DFT results

ordered In₀.₂Ga₀.₈P₀.₄As₀.₆ (I4̄m2) by r²SCAN (remark: without LO-TO splitting) => maximum zone-center phonon frequency (no LO-TO splitting) 354 cm^-1
Pd₂PtSn (P4/mmm), -1.5% biaxial strain in the (001) plane by vdW-DF2 (remark: doubtful: the average over energy may be far from the value at the Fermi level itself, and can even change the other way) => density of electronic states g(E) within roughly 0.2 eV on either side of the Fermi level 0.343 states/eV per atom
wurtzite GaN by PET-OMAD-S (machine-learned potential) => shear modulus (VRH average) 102.5 GPa, Hill Young's modulus EH 258.9 GPa, maximum phonon frequency at Γ (simulation cell) 673.5 cm^-1, VRH Poisson's ratio 0.263, longitudinal wave speed cL in a polycrystal 7.225 km/s, transverse elastic wave velocity in the polycrystal 4.096 km/s; vs experiment: shear modulus 121 GPa (wurtzite, single crystal, indentation), Young's modulus 320 GPa, Poisson's ratio 0.18 (single crystal, 298 K), longitudinal speed of sound 7.8 km/s (from the single-crystal elastic constants), transverse speed of sound 4.44 km/s (from the single-crystal elastic constants)
Rb₂PbI₄ (C2/m) by r2SCAN+SOC => calculated Eg 2.22 eV
Mo₂SnC (P6̄m2) by GGA-PBEsol => elastic Debye temperature θD 450.2 K
ordered Sc₀.₂₅Ga₀.₅Al₀.₂₅N (Amm2) by GGA-PBEsol => heat of formation -1.03 eV/atom
SrMgHfPt₂ (I4̄m2) by GGA-PBEsol => density of electronic states g(E) within roughly 0.2 eV on either side of the Fermi level 0.633 states/eV per atom, shear modulus (VRH average) 28.17 GPa, Hill Young's modulus EH 76.78 GPa, single-crystal elastic constant C11 117.4 GPa, single-crystal elastic constant C12 74.55 GPa, single-crystal elastic constant C13 78.49 GPa
Sc3In3GaN7 (R3m), +1% biaxial strain in the (0001) plane by GGA-PBEsol => calculated minimum direct band gap 0.928 eV
Rb₂GeF₄Br₂ (I4/mmm), +0.75% biaxial strain in the (100) plane by GGA-PBEsol => softest optical mode frequency at q = 0 (negative if unstable) 33.02 cm^-1, mean electronic dielectric constant ε∞ 2.357, zero-frequency electronic refractive index (directional average) 1.535
α-MoCl₃ by HSE => highest spin magnetic moment among all atomic sites 2.240 μ_B
WTaTiC₃ (P6̄) by BEEF-vdW => softest optical mode frequency at q = 0 (negative if unstable) 90.74 cm^-1
Ag₃TaTe₄ (P4̄3m) by r²SCAN (remark: without LO-TO splitting) => maximum zone-center phonon frequency (no LO-TO splitting) 199 cm^-1
Be₂PN₃ (Cmc2₁), at 10 GPa by AM05 => volume per atom 7.5 Å³ per atom
Sc₂Pd₃Pt (R3̄m), on the lattice of Sc2Co3Pt by LDA => density of electronic states g(E) within roughly 0.2 eV on either side of the Fermi level 0.667 states/eV per atom
CaAuSb (P6₃mc), +1.2% uniaxial strain along [1-100] by r²SCAN => mean transverse normal strain -0.477 %
TaW₂ (Fd3̄m) by HSE => calculated Eg 0.00 eV